Calculated properties

| formula | space group | method | remark | highest optical phonon frequency at Γ [cm⁻¹] | experiment |
|---|---|---|---|---|---|
| Mg3Al2Si3O12 | Ia-3d | GGA-PBE | without LO-TO splitting | 1018 | - |
| hexagonal copper(II) sulfide | - | r²SCAN, harmonic | without LO-TO splitting | 451 | CuS (P63/mmc): highest zone-centre phonon = 475 cm⁻¹ (film, Raman spectroscopy) |
| CoLi<sub>3</sub>MnNiO<sub>6</sub> | C2, no. 5 | revPBE | without LO-TO splitting | 554 | - |
| cubic barium fluoride | - | revPBE+D3 | without LO-TO splitting | 231 | highest zone-centre phonon = 240.9 cm⁻¹ (fluorite, single crystal, 300 K, Raman spectroscopy) |